Computed values

ordered K0.5Na0.5Co2Se2 [C2/m, #12] by PBE (remark: doubtful) => magnetic moment 0.41 μB/atom
Mn-Co-Ni compound MnCo4Ni3 [P-4m2, #115] by LDA => computed VBM–CBM gap 0.00 eV
InCu2BiSb2 (indium copper bismuth antimonide) [R3m, #160] by PET-OMat-S (machine-learned potential) => arithmetic mean of the Voigt and Reuss shear moduli 10.64 GPa, Young's modulus (Voigt–Reuss–Hill average) 29.96 GPa, C11 76.00 GPa, C12 46.67 GPa, C13 43.90 GPa, C33 68.32 GPa
Ga2PSb [P-4m2] by PBE (remark: doubtful) => C44 41.27 GPa, Poisson's ratio νH in the Hill approximation 0.257, empirical-model Hv 4.814 GPa, polycrystalline longitudinal sound velocity 4.500 km/s, polycrystalline transverse sound velocity 2.572 km/s, θD from the mean sound velocity 290.4 K
w-BN [P63mc], -1.5% uniaxial strain along [0001] by PBEsol+D3(BJ) (remark: without LO-TO splitting) => ω_max(Γ) 1138 cm^-1 [experiment: unstrained BN (hexagonal, AA' stacking, P63/mmc): highest zone-centre phonon 1367 cm⁻¹ (infrared spectroscopy)]
YGaAl6N8 [C2/m] by PBEsol => hole effective mass (harmonic mean over directions) 0.510 m_e
CsH2SbO4 [P2_1, #4], -2.25% biaxial strain in (001), no Poisson relaxation by PBE => CBM effective mass 0.61 m_e
ordered Mg0.5Zn0.5GeO3 [R3, #146], cell parameters taken from MgZnSn2O6 by PBEsol => C33 8.33 GPa, C44 27.14 GPa
ordered Ba0.5Sr0.5O [R-3m, #166], ε_biax = -1.5% in the (0001) plane by PBEsol+D3(BJ) => static dielectric constant κ 30.5
3R-tungsten(IV) sulfide [R3m, #160], ε_biax = -2% in the (10-10) plane by optB88-vdW (remark: without LO-TO splitting) => ω_max(Γ) 429 cm^-1 [experiment: WS2 (P63/mmc): highest zone-centre phonon 438 cm⁻¹ (at 300 K, by infrared reflectance, on a pressed pellet)]
WMo3S6Se2 [Pm], +0.5% uniaxial strain along [010] by PBE+D3(BJ) => computed VBM–CBM gap 0.73 eV
ordered Sc0.375Ga0.25Al0.375N [Cm, #8] by MACE-MPA-0 (machine-learned potential) => lowest Γ-point phonon frequency excluding acoustic modes (imaginary reported as negative) -102.8 cm^-1
3C-carborundum by GW (G₀W₀@PBE) => computed direct gap Eg,dir 5.571 eV [experiment: smallest direct gap 6.0 eV (cubic, 300 K)]
ordered Hg0.5Cd0.5Se [P3m1, #156] by WC => atomic volume 28.7 Å^3/atom
NbMnSi (niobium manganese silicide) [P-62m, #189] by PBEsol => magnetic moment 0.22 μB/atom
In2TaVO8 (indium tantalum vanadium oxide) [Amm2, #38] by PBEsol => maximum first-shell Ta–neighbour separation r_max 1.898 angstrom